With WC, we obtain for Y4Se3 (R-3m) a lowest optical phonon at the zone centre (negative if imaginary) of 66.31 cm⁻¹. With PBE, we obtain for Pb₂SnSe₃ (P3̄m1, #164) a volume of 29.3 Å³/atom. With rev-vdW-DF2, we obtain for half-Heusler TiCoSb (pressurized to 4 GPa) (remark: doubtful) a hole mass (harmonic mean over directions) of 0.777 m_e. In the lab, TiCoSb (half-Heusler C1b, F-43m) at ambient pressure shows a hole mass of 1.9 m_e (single crystal, heavy holes, ARPES). Calculations on L12 Fe₃Ga (Pm3̄m, #221) with PBE yield a magnetic moment of 1.75 μB/atom. Calculations on Co4SiGe3 (R3) with PBE yield a volume of 12.1 Å³/atom. With PBEsol, we obtain for GeSi₂ (Cm, #8) (-0.8% uniaxial deformation along [010]) (remark: doubtful: the gap is so narrow that the bands may be inverted) a hole mass (harmonic mean over directions) of 0.243 m_e. With revPBE, we obtain for AuAgGa₆ (R3̄m, #166) a calculated band gap of 0.00 eV. With HSE06@PBE, we obtain for SnZrO3 (P4mm) a calculated band gap of 2.14 eV. With MACE-MPA-0+D3(BJ) (machine-learned potential), we obtain for GaAlAs₂ (Cm, #8) (+0.8% uniaxial deformation along [100]) a volume of 22.9 Å³/atom. With GFN1-xTB (tight binding), we obtain for CaF2-type NiSi₂ (-2.25% strain along [110], no Poisson relaxation) a lowest optical phonon at the zone centre (negative if imaginary) of 184.1 cm⁻¹. Calculations on La2FeAlO6 (R-3) (-1.5% uniaxial strain along [0001]) with PBE yield a largest spin moment on one atom of 3.987 μB. Calculations on PbCdSSe (R3m) with PET-OMAD-S (machine-learned potential) yield a volume of 23.8 Å³/atom.